When ordered CdSe₀.₈Te₀.₂ (space group I4̄m2, no. 119) is calculated with PET-MAD-S 1.6 (machine-learned potential), the elastic stiffness c44 is 22.00 GPa, the ν_VRH is 0.346, the speed of sound (longitudinal, polycrystalline) is 3.447 km/s, the polycrystalline transverse sound velocity is 1.673 km/s and the elastic-constant Debye temperature TD is 180.0 K.

We ran PET-MAD-S 1.6 (machine-learned potential) on C1 Ge5 Sn4 (space group R3m, no. 160) and found that its elastic stiffness c44 is 21.61 GPa.

When wurtzite mercury sulfide (space group P6₃mc, no. 186) is calculated with PBEsol (remark: doubtful), the elastic stiffness c44 is 13.06 GPa, the ν_VRH is 0.381, the speed of sound (longitudinal, polycrystalline) is 3.261 km/s, the polycrystalline transverse sound velocity is 1.431 km/s and the elastic-constant Debye temperature TD is 163.4 K. As measured, HgS (cinnabar, P3121) has a longitudinal speed of sound of 2.4 km/s and a transverse speed of sound of 1.27 km/s. As measured, HgS (phase not stated) has a Debye temperature of 152 K (calorimetric, extrapolated to 0 K).

When fcc palladium is calculated with PBEsol, the elastic stiffness c44 is 81.62 GPa, the ν_VRH is 0.376, the speed of sound (longitudinal, polycrystalline) is 4.799 km/s, the polycrystalline transverse sound velocity is 2.142 km/s and the elastic-constant Debye temperature TD is 294.5 K. Experiment gives it a C44 of 71.7 GPa (at room temperature, on a single crystal), a Poisson's ratio of 0.39 (fcc, 298 K, annealed), a longitudinal speed of sound of 4.599 km/s (298 K, quasi-isotropic), a transverse speed of sound of 1900 m/s (fcc) and a Debye temperature of 275 K (fcc, calorimetric, approximate).

When Cd1 Pb1 Te2 (space group P3m1, no. 156) is calculated with PBE, the elastic stiffness c44 is -7.86 GPa.

We ran PET-OMat-S (machine-learned potential) on Sn2CGe (space group P3m1) and found that its elastic stiffness c44 is 25.54 GPa, its ν_VRH is 0.314, its Vickers hardness (empirical model) is 3.988 GPa, its speed of sound (longitudinal, polycrystalline) is 4.071 km/s, its polycrystalline transverse sound velocity is 2.121 km/s and its elastic-constant Debye temperature TD is 249.3 K.

We ran PBEsol on Pb1 Si14 Sn1 (space group P4̄2m, no. 111) (remark: doubtful) and found that its elastic stiffness c44 is 52.65 GPa, its ν_VRH is 0.268, its speed of sound (longitudinal, polycrystalline) is 6.439 km/s, its polycrystalline transverse sound velocity is 3.625 km/s and its elastic-constant Debye temperature TD is 430.1 K.

We ran PET-OMat-S (machine-learned potential) on Hf1 O6 Zr5 (space group P6̄, no. 174) and found that its elastic stiffness c44 is 141.7 GPa, its ν_VRH is 0.204, its speed of sound (longitudinal, polycrystalline) is 6.223 km/s, its polycrystalline transverse sound velocity is 3.794 km/s and its elastic-constant Debye temperature TD is 533.0 K.

We ran PBEsol on CuAu-ordered GaAs₀.₅Sb₀.₅ and found that its elastic stiffness c44 is 43.96 GPa, its ν_VRH is 0.252, its Vickers hardness (empirical model) is 5.272 GPa, its speed of sound (longitudinal, polycrystalline) is 4.392 km/s, its polycrystalline transverse sound velocity is 2.530 km/s and its elastic-constant Debye temperature TD is 283.9 K.

When ordered Ga₀.₅Al₀.₅Sb (space group P3m1, no. 156) is calculated with PET-OMAD-S (machine-learned potential), the elastic stiffness c44 is 22.57 GPa.

We ran SevenNet-0 (machine-learned potential) on HgZn5O6 (space group P3m1) and found that its elastic stiffness c44 is 22.31 GPa.

When O6 Pb1 Sr2 Ti1 (space group P4/mmm, no. 123) is calculated with SevenNet-0 (machine-learned potential), the elastic stiffness c44 is 63.65 GPa.

When Al1 Bi2 O6 Ti1 (space group R3, no. 146) is calculated with MACE-MPA-0 (machine-learned potential), the elastic stiffness c44 is 39.99 GPa, the ν_VRH is 0.334, the speed of sound (longitudinal, polycrystalline) is 4.589 km/s, the polycrystalline transverse sound velocity is 2.291 km/s and the elastic-constant Debye temperature TD is 333.7 K.

We ran SevenNet-0 (machine-learned potential) on TaSiC2 (space group P63mc) (remark: doubtful: it relaxed to a cell whose proportions differ from the given one's by over 8%) and found that its elastic stiffness c44 is 71.38 GPa.

We ran MACE-MPA-0+D3(BJ) (machine-learned potential) on ordered Ca₀.₅Sr₀.₅HfO₃ (space group P4/mmm, no. 123) and found that its elastic stiffness c44 is 64.51 GPa, its ν_VRH is 0.277, its speed of sound (longitudinal, polycrystalline) is 6.484 km/s, its polycrystalline transverse sound velocity is 3.600 km/s and its elastic-constant Debye temperature TD is 497.8 K.

We ran SevenNet-l3i5 (machine-learned potential) on hcp technetium (space group P6₃/mmc, no. 194) and found that its elastic stiffness c44 is 52.37 GPa, its ν_VRH is 0.413, its speed of sound (longitudinal, polycrystalline) is 5.716 km/s, its polycrystalline transverse sound velocity is 2.203 km/s and its elastic-constant Debye temperature TD is 304.3 K. When Tc (P63/mmc) is measured, the Poisson's ratio is 0.31 (hcp), the longitudinal speed of sound is 6220 m/s (hcp, polycrystal, 298 K), the transverse speed of sound is 3270 m/s (hcp, polycrystal, 298 K) and the Debye temperature is 411 K (A3).

When Mg1 O3 Zn2 (space group P3m1, no. 156) is calculated with MACE-MPA-0 (machine-learned potential), the elastic stiffness c44 is 38.71 GPa, the ν_VRH is 0.351, the speed of sound (longitudinal, polycrystalline) is 6.353 km/s, the polycrystalline transverse sound velocity is 3.045 km/s and the elastic-constant Debye temperature TD is 441.4 K.

When TiCoNiSi6 (space group P3m1) is calculated with PET-OMat-S (machine-learned potential), the elastic stiffness c44 is 87.06 GPa.

We ran EAM (force field) on Ta6 Ti1 (space group R3̄, no. 148) and found that its elastic stiffness c44 is 54.41 GPa.

When Li8 O6 Ti1 (space group P6₃cm, no. 185) is calculated with PET-MAD-S 1.6 (machine-learned potential), the elastic stiffness c44 is 70.32 GPa, the ν_VRH is 0.213, the speed of sound (longitudinal, polycrystalline) is 8.221 km/s, the polycrystalline transverse sound velocity is 4.963 km/s and the elastic-constant Debye temperature TD is 773.7 K.

We ran PET-OMat-S (machine-learned potential) on ordered Cd₀.₅Hg₀.₅Se (space group P4̄m2, no. 115) and found that its elastic stiffness c44 is 20.93 GPa, its ν_VRH is 0.350, its speed of sound (longitudinal, polycrystalline) is 3.081 km/s, its polycrystalline transverse sound velocity is 1.480 km/s and its elastic-constant Debye temperature TD is 158.8 K.

When Ag1 In1 O1 (space group P4/mmm, no. 123) is calculated with MACE-MPA-0 (machine-learned potential), the elastic stiffness c44 is 1.28 GPa and the ν_VRH is 0.461.

When Li4VO4 (space group I-4) is calculated with PET-OMat-S (machine-learned potential), the elastic stiffness c44 is 29.59 GPa, the ν_VRH is 0.337, the speed of sound (longitudinal, polycrystalline) is 6.373 km/s, the polycrystalline transverse sound velocity is 3.162 km/s and the elastic-constant Debye temperature TD is 451.3 K.

When Zn3SeTe2 (space group I-4m2) is calculated with Stillinger-Weber (force field), the elastic stiffness c44 is 31.37 GPa, the ν_VRH is 0.320, the speed of sound (longitudinal, polycrystalline) is 4.311 km/s, the polycrystalline transverse sound velocity is 2.217 km/s and the elastic-constant Debye temperature TD is 247.9 K.